crystal  symmetry  method  result  experimental value
BaMoO4  I41/amd  DFT (PBEsol)  C<sub>33</sub> 143.0 GPa; C<sub>44</sub> 14.87 GPa; ν (Hill average) 0.378; longitudinal acoustic velocity (polycrystalline average) 4.167 km/s; v<sub>t</sub> (polycrystal) 1.846 km/s; Debye temperature from elastic constants 233.5 K  BaMoO4 (I41/a): Debye temperature = 295 K (calorimetric, relaxation calorimetry at very low temperatures)
SrZn<sub>2</sub>Al<sub>2</sub>  P4/mmm  DFT (PBEsol)  C<sub>33</sub> 109.0 GPa; C<sub>44</sub> 56.82 GPa; ħω_p (directional average) 5.724 eV; unscreened plasma energy in the basal plane 6.074 eV; c-axis unscreened plasma energy 4.948 eV; mean ρ<sub>0</sub> × λ over crystal directions 13.64 10⁻¹⁶ Ω m²  -
ordered HfS<sub>1.25</sub>Te<sub>0.75</sub>  P3m1  rVV10  C<sub>33</sub> 40.06 GPa; C<sub>44</sub> 7.37 GPa; ν (Hill average) 0.271  -
BeCd<sub>2</sub>STe<sub>2</sub>  P6<sub>3</sub>mc  DFT (PBEsol)  C<sub>33</sub> 111.4 GPa; C<sub>44</sub> 13.35 GPa; ν (Hill average) 0.341; longitudinal acoustic velocity (polycrystalline average) 3.733 km/s; v<sub>t</sub> (polycrystal) 1.833 km/s; Debye temperature from elastic constants 204.7 K  -
Ba<sub>10</sub>LaMg  I4/mmm  DFT (r2SCAN)  C<sub>33</sub> 8.30 GPa; C<sub>44</sub> 10.07 GPa; ν (Hill average) 0.271; longitudinal acoustic velocity (polycrystalline average) 2.026 km/s; v<sub>t</sub> (polycrystal) 1.136 km/s; Debye temperature from elastic constants 97.40 K  -
GaAl3AsSb3  R3m  DFT (PBEsol)  C<sub>33</sub> 111.5 GPa; C<sub>44</sub> 27.83 GPa; ν (Hill average) 0.265; Vickers hardness (empirical model) 4.753 GPa; longitudinal acoustic velocity (polycrystalline average) 4.691 km/s; v<sub>t</sub> (polycrystal) 2.651 km/s  -
SrRhZn  P4/nmm  DFT (PBEsol)  C<sub>33</sub> 57.25 GPa; C<sub>44</sub> 34.42 GPa; ħω_p (directional average) 4.201 eV; unscreened plasma energy in the basal plane 4.831 eV; c-axis unscreened plasma energy 2.504 eV; mean ρ<sub>0</sub> × λ over crystal directions 15.38 10⁻¹⁶ Ω m²  -
ZrRu<sub>3</sub>Si<sub>2</sub>  P6/mmm  DFT (PBEsol)  C<sub>33</sub> 394.9 GPa; C<sub>44</sub> 120.8 GPa; ν (Hill average) 0.292; longitudinal acoustic velocity (polycrystalline average) 6.705 km/s; v<sub>t</sub> (polycrystal) 3.631 km/s; Debye temperature from elastic constants 488.7 K  -